HfSSe [No. 164] (P$\bar{3}$m1-ordered, unlike-pair fraction 38%) was studied in MACE-MPA-0+D3(BJ) (machine-learned potential), where its V/N equals 23 Å³/atom. PtPdAuCd [No. 10] was studied in PBEsol, where its V/N equals 16 Å³/atom. Cu$_{3}$Co [No. 123] was studied in PET-OMat-S (machine-learned potential), where its V/N equals 12 Å³/atom. disodium molybdate [No. 227] (-1% equibiaxial strain in (001)) was studied in CHGNet 0.3.0 (machine-learned potential), where its V/N equals 14 Å³/atom. In the lab, unstrained Na2MoO4 (Fd-3m) shows a volume of 13.50 Å³/atom (298 K, diffraction). rock-salt sodium fluoride [No. 225] was studied in PBEsol, where its V/N equals 12 Å³/atom. Experiment gives it a volume of 12.49 Å³/atom (341 K, diffraction). SiSn [Fm-3m] was studied in PET-OMat-S (machine-learned potential), where its V/N equals 23 Å³/atom. Al4Se3S [P3m1] was studied in r2SCAN+D3(BJ), where its V/N equals 24 Å³/atom. Sr$_{2}$CaZr$_{3}$O$_{9}$ [No. 123] (pressurized to 4.5 GPa) was studied in rigid-ion Morse (force field), where its V/N equals 14 Å³/atom. InGaBi$_{2}$ [No. 115] was studied in LDA, where its V/N equals 34 Å³/atom. Within LDA, elemental tantalum [No. 139] is found to have a V/N of 18 Å³/atom. In experiments on Ta (P-421m), the volume is 18.44 Å³/atom (295 K, diffraction). Ti$_{3}$HfO$_{8}$ [No. 6] was studied in r²SCAN, where its V/N equals 18 Å³/atom. AgGaSeTe [I212121] was studied in PBEsol+D3, where its V/N equals 27 Å³/atom. Within PBEsol, Pb$_{3}$ZnS$_{2}$Se$_{2}$ [No. 156] is found to have a V/N of 30 Å³/atom. Within PBE, RbCuTiN2 [P-4m2] is found to have a V/N of 17 Å³/atom. Within PBEsol, InAlPBi [No. 160] (-1.5% equibiaxial strain in (0001)) is found to have a V/N of 28 Å³/atom. rhombohedral tungsten(IV) sulfide was studied in PET-OMAD-S+D3(BJ) (machine-learned potential), where its V/N equals 16 Å³/atom. Measurements on it find a volume of 17.74 Å³/atom (diffraction). fcc metallic silver (pressurized to 4 GPa) was studied in PBEsol, where its V/N equals 16 Å³/atom. In the lab, Ag (Fm-3m) at ambient pressure shows a volume of 17.06 Å³/atom (diffraction). IrCo2NiAl4 [Pmmm] (-1.5% biaxial strain in the (001) plane) was studied in PBEsol, where its V/N equals 12 Å³/atom. MgZnO2 [P3m1] (-0.5% biaxial strain in the (0001) plane) was studied in PBE, where its V/N equals 12 Å³/atom. hexagonal lanthanum sesquioxide was studied in PET-OMat-S (machine-learned potential), where its V/N equals 17 Å³/atom. When La2O3 (Ia-3) is measured, the volume is 18.62 Å³/atom (diffraction). Within PBEsol, Si$_{5}$C$_{3}$ [No. 6] (under uniaxial strain of +2% in the [100] direction) is found to have a V/N of 13 Å³/atom. TaC [P63/mmc] (at 3 GPa) was studied in SevenNet-0 (machine-learned potential), where its V/N equals 13 Å³/atom. Experiment gives TaC (Fm-3m) at ambient pressure a volume of 11.04 Å³/atom (diffraction). Within MACE-MPA-0 (machine-learned potential), NaCu$_{3}$O$_{2}$ [No. 166] is found to have a V/N of 15 Å³/atom. Within PBE, ZB indium monophosphide is found to have a V/N of 26 Å³/atom. As measured, it has a volume of 25.03 Å³/atom (diffraction). Within r2SCAN+rVV10, MoCrO$_{6}$ [No. 38] is found to have a V/N of 14 Å³/atom. Within AM05, TaAg3 [Pm-3m] is found to have a V/N of 17 Å³/atom. Pt$_{2}$PdNiGe$_{4}$ [No. 6] (pressurized to 6 GPa) was studied in PET-OMat-S (machine-learned potential), where its V/N equals 15 Å³/atom. BaSrZr$_{2}$O$_{6}$ [No. 65] was studied in SevenNet-l3i5 (machine-learned potential), where its V/N equals 15 Å³/atom. Within LDA, NdZnSbO [No. 129] (+1.5% equibiaxial strain in (001)) is found to have a V/N of 19 Å³/atom. Within PET-OMAD-S (machine-learned potential), dibismuth tritelluride [No. 15] is found to have a V/N of 33 Å³/atom. Experimentally, Bi2Te3 (R-3m) has a volume of 33.95 Å³/atom (diffraction). PtAl [R-3m] was studied in LDA, where its V/N equals 14 Å³/atom. Sc$_{2}$GaAlO$_{6}$ [No. 146] was studied in SevenNet-l3i5 (machine-learned potential), where its V/N equals 11 Å³/atom.